Relaxed structures from a DFT study of P on Ca's site in CaF2 (Fm-3m)

They can include metastable forms and reference structures, such as a clean host or a free molecule. Learned potentials proposed many of the starting structures, and made any amorphous part.

A periodic cell (Ca19F40P, charge +1), relaxed in r2SCAN with forces of up to 0.14 eV/Å left:
60
Lattice="-2.7192 5.4383 8.1575 8.1575 5.4383 2.7192 -8.1575 5.4383 -2.7192" pbc="T T T"
F -4.013 4.054 -1.305
F -4.27 6.795 -1.338
Ca -5.397 5.35 0.048
Ca -0.015 5.438 0.021
Ca -2.769 8.115 0.027
P 0.008 10.864 0.011
Ca -2.699 2.737 0.123
F 1.094 1.058 0.635
F -6.813 6.814 1.16
F -1.356 6.731 1.309
F -4.183 9.476 1.348
F 1.335 3.874 1.381
F -4.064 4.056 1.39
F -1.372 4.114 1.446
F 1.446 6.691 1.354
F -4.121 6.757 1.44
F 1.465 9.441 1.361
F -1.614 9.281 1.555
Ca 2.727 5.377 2.727
Ca -5.476 8.16 2.721
Ca -0.011 8.16 2.67
Ca -2.737 10.846 2.701
Ca -0.124 2.803 2.834
Ca -2.735 5.463 2.762
F -1.371 6.806 3.955
F 1.383 6.817 4.027
F 1.313 4.101 4.104
F 4.07 6.767 4.051
F -6.976 9.496 4.097
F -4.142 9.509 4.072
F 1.365 9.524 4.069
F -1.316 9.584 4.093
F -4.088 12.193 4.058
F -1.4 12.257 4.13
F 6.789 6.859 4.17
F -1.403 4.107 4.301
F -4.084 6.813 4.262
F -9.811 10.271 4.345
Ca -2.62 8.269 5.346
Ca 0.057 5.57 5.387
Ca 2.715 8.124 5.413
Ca -5.471 10.829 5.442
Ca 0.013 10.924 5.394
Ca -2.849 13.529 5.416
F -0.994 7.243 6.415
F 1.384 9.527 6.731
F 1.468 6.77 6.831
F -4.046 9.332 6.827
F 4.074 9.495 6.759
F -1.337 9.768 6.823
F -4.157 12.13 6.79
F 1.368 12.211 6.767
F -1.386 12.551 6.85
F -3.37 6.519 7.103
Ca 0.062 8.248 8.064
Ca 2.714 10.774 8.103
Ca 0.117 13.503 8.273
F 4.012 9.432 9.47
F 1.345 9.528 9.49
F 1.628 12.221 9.52

A periodic cell (Ca38F78P, charge +1), relaxed in r2SCAN:
117
Lattice="-8.1575 5.4383 8.1575 -8.1575 -8.1575 5.4383 8.1575 5.4383 8.1575" pbc="T T T"
F -1.588 -1.577 1.612
Ca -2.73 0.004 2.743
F 1.349 1.359 3.836
F -4.025 -4.006 4.031
F -4.081 -1.314 4.1
F -4.105 1.398 4.112
F -1.38 1.401 4.117
F -1.339 -1.321 4.174
Ca -5.343 -5.325 5.31
P -8.16 -8.144 5.445
Ca -2.692 -2.676 5.446
Ca -5.438 0.04 5.448
Ca -0.006 0.015 5.433
Ca 2.7 2.715 5.392
Ca -2.76 2.735 5.465
F -7.078 -7.066 6.083
F 1.353 1.384 6.705
F -6.795 -4.22 6.78
F -4.068 -4.048 6.762
F -6.79 -1.337 6.794
F -4.077 -1.338 6.809
F -1.371 1.368 6.805
F -6.798 1.586 6.815
F -4.269 4.093 6.809
F -1.428 4.096 6.798
F 1.34 4.093 6.774
F 4.031 4.078 6.758
F -1.349 -1.349 6.892
F -4.076 1.359 6.856
Ca -5.452 -2.722 8.131
Ca -0.003 2.755 8.12
Ca -8.257 -5.362 8.208
Ca -8.134 0.021 8.163
Ca -2.698 -0.013 8.19
Ca -5.362 2.665 8.273
F 1.408 1.424 9.436
F -6.826 -4.068 9.503
F -4.113 -4.114 9.461
F -9.546 -4.046 9.544
F -9.484 -1.356 9.515
F -6.772 -1.362 9.516
F -4.079 -1.401 9.514
F -9.461 1.315 9.487
F -1.318 1.374 9.501
F -4.009 4.052 9.544
F -1.351 4.075 9.517
F 1.339 4.112 9.494
F 4.026 4.139 9.483
F -6.747 1.329 9.55
F -4.027 1.325 9.571
F -6.717 4.034 9.55
F -1.347 -1.36 9.713
Ca -2.774 -2.819 10.807
Ca 0.131 0.103 10.778
Ca 2.745 2.795 10.845
Ca -8.147 -2.69 10.887
Ca -10.814 0.045 10.859
Ca -5.398 -0.018 10.906
Ca -8.162 2.719 10.894
Ca -2.665 2.676 10.905
Ca -5.374 5.338 10.921
Ca -0.007 5.435 10.86
F -3.835 -1.365 12.25
F -12.071 -1.341 12.232
F -9.436 -1.346 12.246
F -6.71 -1.348 12.244
F -1.337 1.186 12.243
F 1.366 1.531 12.217
F -4.049 4.035 12.247
F -1.344 4.022 12.243
F -6.781 4.083 12.247
F 1.364 4.156 12.239
F -4.087 6.766 12.22
F -1.401 6.77 12.202
F 1.318 6.824 12.249
F -9.494 1.381 12.25
F -6.774 1.353 12.268
F -4.067 1.353 12.28
F -0.637 -1.616 12.531
Ca -0.106 8.113 13.533
Ca -10.882 -2.717 13.595
Ca -5.432 -2.703 13.597
Ca -8.149 0.016 13.609
Ca -5.454 2.719 13.621
Ca 0.017 2.735 13.598
Ca -2.714 5.425 13.598
Ca -2.766 0.069 13.707
F -12.423 -1.355 14.934
F -9.582 -1.362 14.944
F -9.519 1.362 14.946
F -6.804 4.096 14.912
F -4.074 4.092 14.942
F -4.075 6.817 14.911
F -1.358 6.784 14.94
F -1.412 9.485 14.873
F -6.824 -1.338 14.968
F -4.122 -1.317 14.984
F -1.411 -1.275 15.016
F -6.802 1.372 15.036
F -4.096 1.391 15.003
F -1.365 1.431 14.967
F -1.336 4.101 14.955
Ca -10.92 -0.019 16.261
Ca -8.161 2.723 16.332
Ca -2.71 2.774 16.322
Ca -5.417 5.482 16.258
Ca -2.723 8.168 16.328
Ca -5.464 0.019 16.366
F -6.79 4.098 17.524
F -9.552 1.333 17.61
F -4.034 4.157 17.635
F -4.072 1.404 17.678
F -4.061 6.83 17.655
F -6.808 1.387 17.87
Ca -5.344 2.856 18.948
F -6.401 4.488 20.005
F -7.086 2.107 20.671

A periodic cell (Ca19F40P, atomic moments summing to 0.6 μB), relaxed in r2SCAN with forces of up to 0.11 eV/Å left:
60
Lattice="-2.7192 5.4383 8.1575 8.1575 5.4383 2.7192 -8.1575 5.4383 -2.7192" pbc="T T T"
F -4.071 4.106 -1.358
F -4.071 6.773 -1.357
F -6.724 6.914 -1.241
Ca -2.795 2.803 -0.001
Ca -5.516 5.44 -0.018
Ca -2.791 8.078 -0.001
F -1.383 4.06 1.344
F 1.359 4.12 1.35
F -1.381 6.813 1.343
F 1.361 6.759 1.348
F -1.331 9.534 1.331
F -4.11 4.089 1.378
F -6.821 6.805 1.418
F -4.108 6.791 1.381
F -4.049 9.508 1.371
F 1.434 9.404 1.476
Ca 0.052 2.751 2.728
Ca -2.732 5.44 2.729
Ca 2.735 5.44 2.711
P 7.299 5.444 2.714
Ca 0.051 8.129 2.727
Ca -5.456 8.158 2.742
Ca -2.775 10.875 2.776
F -1.362 4.088 4.023
F -1.362 6.792 4.023
F 6.834 6.774 4.036
F -9.426 9.415 3.951
F -1.365 9.517 4.032
F -1.366 12.239 4.025
F 1.39 4.086 4.082
F -4.1 6.797 4.124
F 1.39 6.792 4.081
F 4.113 6.809 4.091
F -6.758 9.522 4.093
F -4.069 9.514 4.086
F 1.337 9.512 4.137
F -4.07 12.238 4.085
Ca -2.665 8.158 5.42
Ca -5.438 10.877 5.442
Ca -0.025 10.878 5.433
Ca -2.668 13.597 5.419
Ca -0.015 5.439 5.465
Ca 2.701 8.157 5.459
F -1.269 6.9 6.672
F -4.042 6.763 6.836
F 1.399 6.794 6.812
F -4.086 9.482 6.79
F -1.383 9.548 6.787
F 1.326 9.514 6.806
F 4.057 9.518 6.835
F -1.384 12.207 6.783
F 1.327 12.239 6.807
F -4.086 12.268 6.791
Ca -2.729 10.877 8.149
Ca 2.634 10.874 8.096
Ca -0.051 8.112 8.152
Ca -0.051 13.643 8.15
F 1.383 9.504 9.518
F 4.107 9.548 9.54
F 1.388 12.251 9.518

A periodic cell (Ca19F40P, atomic moments summing to 0.6 μB), relaxed in r2SCAN with forces of up to 0.19 eV/Å left:
60
Lattice="-2.7192 5.4383 8.1575 8.1575 5.4383 2.7192 -8.1575 5.4383 -2.7192" pbc="T T T"
F -4.059 4.079 -1.326
F -4.263 6.802 -1.325
P 0.007 0.164 0.008
Ca -0.001 5.43 0.001
Ca -2.742 8.16 0.012
Ca -2.735 2.746 0.066
Ca -5.41 5.369 0.05
F 0.909 1.317 0.913
F -6.793 6.806 1.179
F -1.37 4.142 1.345
F -1.335 6.764 1.317
F -4.16 9.513 1.337
F 1.352 3.984 1.372
F -4.073 4.07 1.386
F -4.085 6.786 1.421
F 1.423 6.786 1.364
F 1.398 9.555 1.371
F -1.569 9.337 1.539
Ca 2.703 5.414 2.707
Ca -2.723 5.471 2.734
Ca -5.437 8.163 2.72
Ca 0.002 8.173 2.686
Ca -2.738 10.868 2.734
Ca -0.093 2.776 2.761
F -9.305 9.336 3.898
F -1.408 4.128 4.044
F -1.374 6.832 3.989
F 3.995 6.783 4.042
F 1.331 4.066 4.09
F 1.338 6.792 4.069
F -6.713 9.515 4.102
F -4.049 9.505 4.07
F 1.379 9.507 4.095
F -1.311 9.564 4.118
F -4.054 12.229 4.088
F -1.342 12.27 4.173
F -4.081 6.807 4.257
F 6.563 6.988 4.317
Ca 0.025 5.433 5.424
Ca 2.72 8.119 5.439
Ca -2.628 8.213 5.4
Ca 0.006 10.909 5.423
Ca -5.421 10.854 5.452
Ca -2.722 13.604 5.476
F -1.124 6.989 6.565
F 1.369 12.224 6.736
F 1.447 6.786 6.837
F -4.073 9.419 6.784
F 1.359 9.514 6.772
F 4.063 9.508 6.778
F -1.346 9.581 6.815
F -4.141 12.21 6.801
F -1.38 12.2 6.848
F -3.636 6.748 7.24
Ca 0.025 8.189 8.092
Ca 2.7 10.809 8.117
Ca 0.029 13.596 8.146
F 1.338 9.521 9.486
F 4.027 9.52 9.49
F 1.544 12.239 9.487

A periodic cell (Ca19F40P, atomic moments summing to 0.6 μB), relaxed in r2SCAN with forces of up to 0.23 eV/Å left:
60
Lattice="-2.7192 5.4383 8.1575 8.1575 5.4383 2.7192 -8.1575 5.4383 -2.7192" pbc="T T T"
F -4.038 4.076 -1.32
F -6.622 6.991 -1.162
Ca 0.004 5.434 0.025
Ca -5.452 5.463 0
Ca -2.757 8.114 0.026
Ca -2.737 2.752 0.107
F -1.344 6.754 1.315
F 1.42 9.5 1.302
F -4.095 4.095 1.361
F -1.379 4.096 1.419
F 1.318 4.131 1.377
F 4.008 4.102 1.376
F -6.814 6.823 1.44
F -4.105 6.795 1.421
F 1.424 6.793 1.362
F -4.156 9.51 1.364
F -1.557 9.342 1.516
Ca -0.003 2.722 2.739
Ca 2.715 5.429 2.73
Ca -2.722 5.459 2.737
Ca 0.008 8.199 2.664
Ca -2.723 10.873 2.687
Ca -5.47 8.161 2.753
F -1.358 6.82 3.982
F -4.094 12.222 4.038
F 1.346 4.109 4.095
F 1.348 6.833 4.05
F 4.043 6.803 4.077
F 6.77 6.826 4.062
F -6.966 9.499 4.086
F -4.107 9.521 4.075
F 1.351 9.547 4.055
F -1.334 9.557 4.108
F -9.954 9.983 4.098
F -1.376 12.226 4.062
F -1.364 4.081 4.182
F -4.088 6.813 4.187
Ca 0.023 5.525 5.389
Ca -2.641 8.215 5.379
Ca 2.692 8.16 5.418
Ca -5.446 10.836 5.432
Ca -0.002 10.92 5.444
Ca -2.789 13.531 5.373
F -1.125 7.079 6.584
F 4.081 9.517 6.718
F -4.024 12.043 6.748
F -3.628 6.313 6.821
F 1.431 6.762 6.8
F -4.058 9.276 6.824
F 1.349 9.494 6.776
F -1.359 9.679 6.814
F -6.737 12.211 6.79
F -1.326 12.479 6.802
F 1.371 12.201 6.854
P -2.698 5.431 7.97
Ca 2.708 10.772 8.124
Ca 0.008 8.18 8.186
Ca 0.098 13.541 8.262
F 3.846 9.209 9.319
F 1.566 12.227 9.542

A periodic cell (Ca38F78P, atomic moments summing to 0.6 μB), relaxed in r2SCAN:
117
Lattice="-8.1575 5.4383 8.1575 -8.1575 -8.1575 5.4383 8.1575 5.4383 8.1575" pbc="T T T"
F -1.544 -1.547 1.547
Ca -2.707 -0.005 2.709
F -4.057 -4.06 4.075
F -4.075 -1.335 4.091
F 1.335 1.342 4.133
F -4.096 1.381 4.091
F -1.379 1.368 4.08
F -1.344 -1.347 4.152
Ca -5.414 -5.409 5.444
Ca -2.709 -2.705 5.438
Ca -5.431 0.037 5.441
Ca -0.006 0.004 5.448
Ca -2.74 2.719 5.439
Ca 2.696 2.703 5.427
F -4.065 -4.063 6.795
F -6.801 -3.984 6.779
F -6.784 -1.273 6.796
F -4.072 -1.346 6.796
F -4.065 1.349 6.837
F -1.371 1.356 6.798
F 1.354 1.363 6.814
F -6.791 1.563 6.798
F -4.265 4.074 6.798
F -1.425 4.073 6.788
F 1.309 4.08 6.791
F 3.975 4.09 6.785
F -1.355 -1.368 6.864
F -6.597 -6.591 6.978
Ca -8.145 -5.446 8.142
Ca -5.443 -2.712 8.142
Ca -0.01 2.725 8.14
Ca -8.15 0.001 8.164
Ca -2.698 -0.02 8.179
Ca -2.708 5.43 8.151
Ca 2.715 5.435 8.166
Ca -5.377 2.663 8.251
F -9.517 -4.085 9.52
F -6.795 -4.078 9.506
F -4.094 -4.117 9.482
F -9.504 -1.376 9.518
F -6.784 -1.371 9.521
F -4.08 -1.39 9.515
F -9.489 1.304 9.496
F -6.76 1.314 9.533
F -1.331 1.36 9.514
F 1.391 1.381 9.489
F -6.739 4.023 9.481
F -4.029 4.047 9.527
F -1.353 4.064 9.517
F 1.34 4.08 9.508
F 4.023 4.102 9.505
F -1.36 -1.365 9.63
F -4.038 1.321 9.559
Ca -2.766 -2.82 10.818
Ca 0.098 0.046 10.815
Ca -8.153 -2.726 10.867
Ca -10.841 0.017 10.877
Ca -5.408 -0.026 10.901
Ca -8.157 2.726 10.861
Ca -2.693 2.688 10.899
Ca 2.736 2.745 10.877
Ca -5.446 5.444 10.855
Ca 0.001 5.422 10.858
F -12.126 -1.37 12.22
F -9.453 -1.362 12.234
F -6.725 -1.367 12.237
F -3.884 -1.363 12.24
F -1.352 1.173 12.239
F -6.778 1.349 12.247
F -9.501 1.368 12.232
F 1.35 1.457 12.226
F -1.354 4.021 12.233
F -6.795 4.077 12.217
F -4.07 4.058 12.228
F 1.371 4.123 12.24
F -4.088 6.786 12.224
F -1.389 6.757 12.201
F 1.329 6.799 12.234
F -0.899 -1.818 12.268
F -4.074 1.353 12.267
Ca -0.095 8.108 13.534
Ca -8.137 0.001 13.589
Ca -5.448 2.729 13.589
Ca 0.013 2.735 13.597
Ca -2.732 5.416 13.587
Ca -2.763 0.045 13.692
F -1.599 9.275 14.743
F -12.174 -1.382 14.92
F -9.493 -1.367 14.939
F -1.41 -1.307 14.937
F -9.509 1.353 14.918
F -6.8 4.077 14.923
F -4.077 4.073 14.947
F -1.342 6.706 14.94
F -4.076 6.794 14.936
F -6.801 -1.352 14.962
F -4.12 -1.339 14.974
F -6.797 1.364 14.994
F -4.099 1.378 14.988
F -1.361 1.389 14.955
F -1.35 4.062 14.951
F 0.901 9.983 14.978
Ca -10.888 -0.025 16.271
Ca -5.458 0.009 16.347
Ca -8.154 2.714 16.313
Ca -2.698 2.73 16.316
Ca -5.424 5.453 16.281
Ca -2.736 8.143 16.329
F -9.518 1.346 17.577
F -6.79 4.078 17.578
F -4.049 4.115 17.643
F -4.068 1.386 17.677
F -4.075 6.797 17.675
F -6.79 1.359 17.782
Ca -5.38 2.814 18.974
F -6.549 4.321 20.179
P -8.151 2.719 21.576

A periodic cell (Ca19F40P, charge +1), relaxed in r2SCAN with forces of up to 0.15 eV/Å left:
60
Lattice="-2.7192 5.4383 8.1575 8.1575 5.4383 2.7192 -8.1575 5.4383 -2.7192" pbc="T T T"
F -6.952 6.706 -1.559
F -4.279 4.057 -1.381
F -4.175 6.787 -1.357
Ca -2.799 2.75 -0.104
Ca -2.736 8.13 -0.086
Ca -5.363 5.457 0.085
P -0.015 10.861 0.487
F -1.21 9.613 1.115
F -4.06 4.076 1.334
F 4.028 4.065 1.348
F -6.786 6.786 1.267
F -1.369 3.912 1.362
F 1.35 4.072 1.368
F -4.043 6.793 1.367
F -1.356 6.801 1.364
F 1.363 6.911 1.35
F -3.976 9.5 1.375
F 0.98 9.91 1.478
Ca -2.701 5.403 2.735
Ca 2.764 5.427 2.718
Ca -5.391 8.136 2.728
Ca 0.038 2.811 2.813
Ca -0.007 8.018 2.818
Ca -2.81 10.84 2.841
F -1.353 9.478 3.975
F 1.389 9.467 4.014
F -1.36 12.24 4.019
F -1.324 4.078 4.111
F 1.43 4.074 4.102
F -1.354 6.744 4.075
F -4.058 6.768 4.076
F 1.42 6.751 4.094
F 4.238 6.79 4.079
F -9.442 9.414 4.132
F -6.744 9.474 4.081
F -4.078 9.48 4.128
F -4.08 12.214 4.112
F 7.143 6.392 4.175
Ca 2.756 8.137 5.448
Ca -0.001 10.838 5.39
Ca -5.471 10.868 5.445
Ca -0.009 5.415 5.522
Ca -2.739 8.079 5.498
Ca -2.717 13.615 5.481
F -1.247 6.887 6.706
F 1.372 9.509 6.745
F 4.113 9.488 6.742
F 1.388 12.182 6.712
F -4.17 6.848 6.843
F 1.412 6.789 6.806
F -4.146 9.53 6.812
F -1.391 9.54 6.758
F -4.1 12.176 6.813
F -1.361 12.165 6.758
Ca 0.052 13.487 8.03
Ca 0.009 8.185 8.069
Ca -2.731 10.857 8.144
Ca 2.765 10.843 8.162
F 3.964 9.387 9.4
F 1.327 12.206 9.475

A periodic cell (Ca19F40P, charge +1), relaxed in r2SCAN:
60
Lattice="-2.7192 5.4383 8.1575 8.1575 5.4383 2.7192 -8.1575 5.4383 -2.7192" pbc="T T T"
F -4.032 4.056 -1.319
F -6.593 7.047 -1.09
Ca -2.806 8.043 -0.102
Ca 0.02 5.444 0.013
Ca -5.457 5.467 0.022
Ca -2.746 2.789 0.129
F -1.051 9.804 0.663
F -1.325 6.987 1.32
F -4.097 4.117 1.365
F 1.304 4.147 1.352
F 3.949 4.06 1.363
F -1.373 4.192 1.437
F -4.088 6.802 1.42
F 1.455 6.761 1.378
F -3.891 9.502 1.361
F 1.458 9.457 1.376
F -6.814 6.835 1.467
Ca 2.769 5.405 2.731
Ca 0.123 8.134 2.701
Ca -2.78 10.98 2.725
Ca 0.021 2.767 2.774
Ca -2.715 5.489 2.753
Ca -5.434 8.15 2.755
F -1.362 9.53 3.811
F -1.302 6.825 4.009
F 1.448 4.119 4.117
F 1.385 6.816 4.063
F 4.034 6.822 4.087
F -6.996 9.495 4.092
F -4.115 9.545 4.07
F 1.331 9.545 4.089
F -4.14 12.226 4.057
F -1.394 12.224 4.096
F 6.747 6.89 4.151
F -1.338 4.087 4.275
F -4.06 6.814 4.256
Ca -2.608 8.25 5.319
Ca 0.053 5.528 5.395
Ca 2.69 8.189 5.438
Ca -5.487 10.82 5.426
Ca 0.001 10.938 5.43
Ca -2.813 13.508 5.381
F -1.341 6.888 6.69
F 4.107 9.537 6.682
F -1.373 9.632 6.71
F 1.357 6.789 6.793
F -4.036 9.203 6.82
F 1.312 9.498 6.773
F -4.062 11.978 6.769
F -6.779 12.166 6.755
F 1.384 12.207 6.841
F -1.338 12.444 6.824
F -3.813 6.055 7.095
F -2.073 15.259 7.067
Ca 2.668 10.739 8.098
P -2.704 5.455 8.155
Ca -0.053 8.155 8.165
Ca 0.121 13.506 8.278
F 3.699 9.074 9.154
F 1.581 12.207 9.555

A periodic cell (Ca19F40P, charge +1), relaxed in HSE06 with forces of up to 0.12 eV/Å left:
60
Lattice="-2.7192 5.4383 8.1575 8.1575 5.4383 2.7192 -8.1575 5.4383 -2.7192" pbc="T T T"
F -4 4.055 -1.304
F -4.294 6.79 -1.328
Ca -0.013 5.431 0.023
Ca -2.768 8.115 0.021
P 0 10.856 0.018
Ca -2.703 2.743 0.131
Ca -5.389 5.344 0.059
F 1.074 1.041 0.636
F -6.812 6.82 1.138
F -1.343 6.727 1.293
F 1.464 6.664 1.343
F -4.196 9.48 1.34
F 1.328 3.844 1.381
F -4.064 4.058 1.379
F 1.478 9.416 1.385
F -1.383 4.118 1.468
F -4.11 6.758 1.463
F -1.643 9.257 1.578
Ca 2.725 5.369 2.72
Ca -5.476 8.17 2.718
Ca -0.007 8.168 2.657
Ca -2.737 10.852 2.695
Ca -0.128 2.814 2.849
Ca -2.729 5.475 2.772
F -1.361 6.823 3.935
F 1.38 6.821 4.034
F 4.062 6.768 4.044
F 1.31 4.114 4.105
F -6.99 9.501 4.103
F -4.146 9.515 4.066
F 1.368 9.53 4.078
F -1.323 9.59 4.109
F -4.073 12.2 4.053
F -1.392 12.262 4.134
F 6.774 6.865 4.182
F -1.398 4.111 4.314
F -4.078 6.808 4.291
F -9.827 10.269 4.358
Ca -2.615 8.281 5.347
Ca 0.064 5.586 5.381
Ca 2.723 8.124 5.409
Ca -5.471 10.826 5.437
Ca 0.014 10.937 5.384
Ca -2.855 13.519 5.407
F -0.987 7.26 6.409
F 1.383 9.522 6.74
F 4.07 9.494 6.745
F 1.368 12.209 6.741
F 1.484 6.775 6.824
F -4.03 9.301 6.841
F -1.326 9.806 6.818
F -4.163 12.103 6.777
F -1.39 12.592 6.846
F -3.373 6.491 7.124
Ca 0.066 8.254 8.064
Ca 2.708 10.762 8.091
Ca 0.123 13.497 8.269
F 4.001 9.414 9.453
F 1.336 9.535 9.48
F 1.651 12.23 9.501

A periodic cell (Ca19F40P, net moment 1 μB), relaxed in HSE06 with forces of up to 0.22 eV/Å left:
60
Lattice="-2.7192 5.4383 8.1575 8.1575 5.4383 2.7192 -8.1575 5.4383 -2.7192" pbc="T T T"
F -4.031 4.071 -1.33
F -6.611 6.998 -1.148
Ca 0.009 5.434 0.026
Ca -5.456 5.465 -0.007
Ca -2.746 8.125 0.025
Ca -2.75 2.769 0.122
F -1.341 6.745 1.306
F 1.444 9.475 1.306
F -4.098 4.1 1.359
F -1.38 4.099 1.422
F 1.315 4.136 1.373
F 3.995 4.1 1.366
F -4.098 6.797 1.423
F 1.442 6.786 1.357
F -4.165 9.508 1.365
F -6.815 6.822 1.452
F -1.566 9.33 1.526
Ca 0.003 2.717 2.735
Ca 2.712 5.416 2.735
Ca -2.72 5.457 2.735
Ca 0.006 8.205 2.65
Ca -2.719 10.867 2.673
Ca -5.47 8.159 2.751
F -1.362 6.824 3.971
F 1.35 6.838 4.044
F -4.089 12.216 4.035
F 1.341 4.11 4.1
F 4.036 6.802 4.07
F 6.746 6.849 4.065
F -6.987 9.502 4.087
F -4.116 9.519 4.081
F -1.334 9.563 4.114
F 1.347 9.55 4.055
F -9.976 10.009 4.109
F -1.38 12.229 4.062
F -1.365 4.084 4.202
F -4.086 6.811 4.207
Ca 0.035 5.548 5.371
Ca -2.624 8.226 5.372
Ca 2.693 8.159 5.411
Ca -5.447 10.837 5.435
Ca -0.004 10.93 5.445
Ca -2.805 13.52 5.363
F -1.123 7.084 6.576
F 4.078 9.516 6.711
F -4.019 12.024 6.746
F -3.612 6.296 6.836
F 1.44 6.761 6.798
F -4.054 9.247 6.827
F 1.346 9.489 6.775
F -1.361 9.7 6.811
F -6.725 12.212 6.797
F -1.327 12.511 6.801
F 1.375 12.198 6.857
P -2.701 5.435 7.982
Ca 2.696 10.753 8.113
Ca -0.005 8.166 8.189
Ca 0.112 13.531 8.269
F 3.843 9.206 9.309
F 1.589 12.224 9.545

A periodic cell (Ca19F40P, charge +1), relaxed in DD-RSH-CAM with forces of up to 0.19 eV/Å left:
60
Lattice="-2.7192 5.4383 8.1575 8.1575 5.4383 2.7192 -8.1575 5.4383 -2.7192" pbc="T T T"
F -3.978 4.067 -1.308
F -4.297 6.799 -1.333
Ca -0.012 5.429 0.022
Ca -2.769 8.121 0.023
P 0.012 10.859 0.013
Ca -2.713 2.759 0.136
Ca -5.376 5.335 0.069
F 1.051 1.012 0.617
F -6.809 6.822 1.141
F -1.337 6.727 1.286
F 1.473 6.651 1.339
F -4.209 9.48 1.335
F 1.321 3.836 1.38
F -4.063 4.062 1.384
F 1.531 9.39 1.413
F -1.382 4.13 1.471
F -4.109 6.762 1.458
F -1.68 9.228 1.614
Ca 2.721 5.366 2.726
Ca -5.477 8.173 2.712
Ca -0.007 8.172 2.654
Ca -2.739 10.857 2.69
Ca -2.727 5.48 2.771
Ca -0.138 2.821 2.862
F -1.354 6.827 3.936
F 1.378 6.826 4.029
F 4.055 6.77 4.037
F -4.083 12.194 4.043
F 1.3 4.122 4.11
F -6.981 9.506 4.104
F -4.138 9.509 4.067
F 1.37 9.534 4.084
F -1.315 9.605 4.108
F -1.394 12.266 4.139
F 6.751 6.907 4.2
F -1.405 4.121 4.319
F -4.064 6.805 4.294
F -9.847 10.284 4.386
Ca -2.599 8.284 5.336
Ca 0.06 5.596 5.38
Ca 2.726 8.13 5.404
Ca -5.475 10.828 5.424
Ca 0.02 10.938 5.378
Ca -2.861 13.508 5.398
F -1.004 7.246 6.422
F 1.383 9.519 6.735
F 4.072 9.494 6.737
F 1.376 12.208 6.74
F 1.475 6.779 6.817
F -4.011 9.288 6.844
F -1.316 9.804 6.818
F -4.164 12.094 6.773
F -1.39 12.602 6.852
F -3.349 6.457 7.157
Ca 0.061 8.258 8.052
Ca 2.703 10.759 8.078
Ca 0.139 13.49 8.275
F 3.973 9.388 9.412
F 1.32 9.54 9.471
F 1.662 12.236 9.494

A periodic cell (Ca19F40P, net moment 1 μB), relaxed in DD-RSH-CAM with forces of up to 0.24 eV/Å left:
60
Lattice="-2.7192 5.4383 8.1575 8.1575 5.4383 2.7192 -8.1575 5.4383 -2.7192" pbc="T T T"
F -4.009 4.077 -1.332
F -6.582 7.021 -1.118
Ca 0.008 5.429 0.03
Ca -5.457 5.461 0
Ca -2.751 8.124 0.029
Ca -2.762 2.785 0.136
F -1.339 6.746 1.293
F 1.492 9.431 1.346
F -4.106 4.111 1.361
F -1.382 4.112 1.431
F 1.307 4.134 1.369
F 3.99 4.1 1.361
F -4.098 6.801 1.426
F 1.446 6.769 1.352
F -4.178 9.513 1.359
F -6.819 6.826 1.462
F -1.598 9.305 1.552
Ca 0.007 8.207 2.65
Ca 0.002 2.719 2.737
Ca 2.703 5.412 2.735
Ca -2.719 5.459 2.735
Ca -5.474 8.161 2.743
Ca -2.725 10.872 2.668
F -1.361 6.827 3.961
F 1.342 6.842 4.039
F -4.093 12.212 4.023
F 1.332 4.115 4.098
F 4.018 6.806 4.062
F 6.708 6.886 4.103
F -6.985 9.498 4.087
F -4.119 9.517 4.077
F -1.332 9.578 4.114
F 1.345 9.552 4.065
F -10.003 10.041 4.116
F -1.382 12.233 4.069
F -1.37 4.089 4.216
F -4.078 6.808 4.215
Ca 0.042 5.557 5.361
Ca -2.611 8.244 5.357
Ca 2.69 8.158 5.404
Ca -5.449 10.843 5.427
Ca -0.004 10.93 5.44
Ca -2.812 13.504 5.354
F -1.119 7.094 6.558
F 4.074 9.513 6.706
F -4.007 12.007 6.73
F -3.581 6.258 6.845
F 1.438 6.758 6.791
F -4.043 9.224 6.831
F 1.343 9.481 6.777
F -1.359 9.709 6.808
F -6.717 12.21 6.795
F -1.317 12.529 6.797
F 1.383 12.189 6.857
P -2.7 5.434 7.949
Ca 2.691 10.741 8.103
Ca -0.009 8.168 8.189
Ca 0.131 13.515 8.281
F 3.834 9.191 9.294
F 1.606 12.222 9.542

A periodic cell (Ca19F40P, charge +1), relaxed in HSE06:
60
Lattice="-2.7192 5.4383 8.1575 8.1575 5.4383 2.7192 -8.1575 5.4383 -2.7192" pbc="T T T"
F -4.023 4.053 -1.326
F -6.58 7.055 -1.078
Ca -2.814 8.037 -0.106
Ca 0.023 5.448 0.015
Ca -5.461 5.463 0.02
Ca -2.747 2.791 0.132
F -1.034 9.825 0.655
F 1.293 4.146 1.343
F -1.318 7.013 1.305
F -4.106 4.117 1.36
F 3.939 4.059 1.365
F -1.378 4.21 1.444
F -4.09 6.803 1.428
F 1.463 6.758 1.38
F -3.869 9.504 1.355
F 1.46 9.45 1.384
F -6.817 6.838 1.475
Ca 2.769 5.405 2.732
Ca 0.125 8.132 2.704
Ca -2.783 10.983 2.725
Ca 0.026 2.763 2.77
Ca -2.724 5.489 2.756
Ca -5.441 8.148 2.759
F -1.373 9.523 3.787
F -1.308 6.814 3.997
F 1.459 4.118 4.113
F 1.382 6.819 4.066
F 4.029 6.819 4.085
F -7.019 9.495 4.089
F -4.131 9.544 4.067
F 1.323 9.548 4.096
F -4.136 12.231 4.053
F -1.393 12.216 4.104
F 6.738 6.905 4.162
F -1.331 4.076 4.288
F -4.06 6.813 4.266
Ca -2.606 8.253 5.311
Ca 0.053 5.532 5.389
Ca 2.689 8.188 5.438
Ca -5.492 10.819 5.421
Ca 0.007 10.945 5.435
Ca -2.814 13.501 5.378
F -1.332 6.904 6.673
F 4.108 9.542 6.68
F -1.377 9.652 6.694
F 1.359 6.783 6.792
F -4.025 9.16 6.827
F 1.311 9.492 6.779
F -4.056 11.951 6.763
F -6.775 12.158 6.758
F 1.387 12.203 6.85
F -1.339 12.469 6.831
F -3.8 6.051 7.104
F -2.08 15.276 7.08
Ca 2.666 10.732 8.1
P -2.704 5.458 8.153
Ca -0.056 8.151 8.167
Ca 0.126 13.506 8.286
F 3.694 9.059 9.151
F 1.593 12.202 9.559
